## tetragonal LiScCoH$_5$ [P4/nmm], (001) plane strained biaxially by +3%
DFT (PBE) results
cell volume per atom: 9 Å3/atom

## monoclinic ordered W$_{0.25}$Mo$_{0.75}$Te$_2$ [Pm], (001) plane strained biaxially by -1%
PBE+D3(BJ) results
density of electronic states g(E) within roughly 0.4 eV on either side of the Fermi level: 0.346 states/eV per atom
E$_{strained}$ − E$_{unstrained}$: 2.519 meV per atom
average in-plane stress (σ$_{xx}$ + σ$_{yy}$)/2 (tensile > 0): -1.572 GPa

## trigonal LaLuO$_3$ [P3m1]
DFT (PBEsol) results
formation energy: -3.6 eV atom⁻¹

## hexagonal Cd$_3$BiNAs$_2$ [P$\bar{6}$m2], P = 1.5 GPa
PW91 results
density of electronic states g(E) within roughly 0.2 eV on either side of the Fermi level: 0.221 states/eV per atom

## tetragonal CdLiBi [P4/nmm]
r2SCAN meta-GGA results
cell volume per atom: 24 Å3/atom

## tetragonal Cd$_2$ZnSe$_3$ [I4/mmm]
DFT (PBE) results
D$_{calc}$: 6.511 g cm⁻³
⟨d$_{NN}$⟩: 2.742 Å
lattice parameter a: 3.999 Å
c: 16.82 Å
Cd-site bond length averaged over the 6 nearest neighbours: 2.839 Å

## cubic Co$_2$FeSi [Fm$\bar{3}$m]
RPBE results
remark: doubtful
density of electronic states g(E) within roughly 0.2 eV on either side of the Fermi level: 0.629 states/eV per atom
spin polarization near the Fermi level: -42.13 %

## tetragonal LaYFe$_2$O$_6$ [P4/mmm]
DFT (PBEsol) results
magnetization M: 0.6 μ_B/atom

## tetragonal PbF$_2$ [P4$_2$/mnm]
DFT (PBEsol) results
cell volume per atom: 20 Å3/atom
experimental value: PbF2 (Fm-3m): volume = 17.38 Å³/atom (diffraction)

## Zn4Se3Te, sheet
DFT-LDA results
remark: doubtful
electron affinity χ: 4.0 eV

## cubic In [Im$\bar{3}$m]
optB88-vdW results
remark: doubtful: the k-mesh, or the interpolation on it, may be too coarse
density of electronic states g(E) within roughly 0.2 eV on either side of the Fermi level: 0.471 states/eV per atom
Fermi velocity averaged over the Fermi surface: 14.11 10⁵ m/s

## cubic Mg$_4$HfN$_4$ [P$\bar{4}$3m]
DFT (PBE) results
remark: without LO-TO splitting
highest Γ-point phonon frequency: 655 cm⁻¹